| compound | symmetry | case | theory | volume [Å³/atom] | experiment |
|---|---|---|---|---|---|
| Al$_4$CuPt | I422 | - | DFT-LDA | 15 | - |
| rhombohedral Sb | R-3m | - | MS2 | 29 | volume 29.96 Å³/atom (4 K, diffraction) |
| LiC | Immm | under biaxial strain of -2% in the (001) plane | GGA-PBE | 11 | unstrained LiC (Immm): volume 11.99 Å³/atom (diffraction) |
| TiVSi2 | Pmmm | - | SCAN | 14 | - |
| KAsO$_2$ | R-3m | - | SevenNet-0 (machine-learned potential) | 14 | KAsO2 (Pbcm): volume 18.03 Å³/atom (diffraction) |
| Al$_3$Rh | Pm-3m | uniaxially strained by -1% along [111] | PET-OMat-S (machine-learned potential) | 14 | - |
| NbMnSi | P-62m | +3% biaxial strain in the (0001) plane | GGA-PBEsol | 14 | unstrained NbMnSi (P-62m): volume 14.07 Å³/atom (diffraction) |
| ordered Hf$_{0.5}$Ti$_{0.5}$N | Pmmn | pressurized to 4.5 GPa | GGA-PBE | 11 | - |
| Nb | Im-3m | at 9 GPa | MACE-MPA-0 (machine-learned potential) | 17 | Nb (Im-3m) at ambient pressure: volume 17.98 Å³/atom (diffraction) |
| AlScO$_3$ perovskite | Pnma | - | PET-OMat-S (machine-learned potential) | 10 | volume 9.30 Å³/atom (293 K, diffraction) |
| AlGa$_6$N$_2$As$_5$ | Cm | - | GFN1-xTB (tight binding) | 20 | - |
| NiCoGeSi | Pmn2$_1$ | - | MACE-MPA-0 (machine-learned potential) | 13 | - |